First-principles data

Task: estimate the DFT-PBEsol result for indium monoxide (No. 139).
Answer: average volume per atom 18.2 Å³/atom

Q: What does r²SCAN+SOC give for LaMoN3 (Cmcm)?
A: The average volume per atom is 15.2 Å³/atom.

Task: estimate the MACE-MPA-0 (machine-learned potential) result for CaAgZn2Al intermetallic (No. 44).
Answer: average volume per atom 20.2 Å³/atom

Q: What does rev-vdW-DF2 give for silicon phosphide (No. 160)?
A: The average volume per atom is 20.5 Å³/atom.
Experimentally, SiP (Cmc21) has a volume of 20.64 Å³/atom (293 K, diffraction).

Task: estimate the DFT-HSE06 result for Pt6Zn2N (Fm-3m).
Answer: average volume per atom 14.3 Å³/atom

Task: estimate the DFT-PBEsol result for BeZn2CdSeTe3 (No. 6) (at a pressure of 2 GPa).
Answer: average volume per atom 25.5 Å³/atom

Q: What does DFT-r2SCAN give for SiCN2 (Pmn21) (+1% biaxial strain in the (001) plane)?
A: The average volume per atom is 9.0 Å³/atom.

Q: What does SevenNet-l3i5 (machine-learned potential) give for Cs2GeF2Cl4 (No. 139)?
A: The average volume per atom is 30.0 Å³/atom.

Task: estimate the DFT-r2SCAN result for Si2GeSn (P3m1).
Answer: average volume per atom 24.2 Å³/atom

Task: estimate the DFT-r2SCAN result for HgZnTe2 (I-42d).
Answer: average volume per atom 31.8 Å³/atom

Task: estimate the DFT-HSE06 result for ordered Cs0.25K0.75Cl (No. 65) ((010) in-plane biaxial strain of +3%).
Answer: average volume per atom 36.7 Å³/atom

Q: What does CAM-B3LYP give for rubidium gold iodide (Rb2AuI) (No. 63)?
A: The average volume per atom is 46.6 Å³/atom.

Task: estimate the DFT-PBEsol result for barium magnesium telluride (BaMgTe2) (No. 63).
Answer: average volume per atom 35.6 Å³/atom

Task: estimate the optPBE-vdW result for barium chromium nickel arsenide (BaCrNiAs2) (No. 119) (at a pressure of 4 GPa).
Answer: average volume per atom 20.1 Å³/atom

Q: What does DFT-r2SCAN give for ScInN2 (P2/m)?
A: The average volume per atom is 12.0 Å³/atom.

Q: What does MS0 give for ZrTiNi2Ge4 (P4mm) (at 15 GPa) (remark: doubtful: the cell isn't fully relaxed)?
A: The average volume per atom is 13.7 Å³/atom.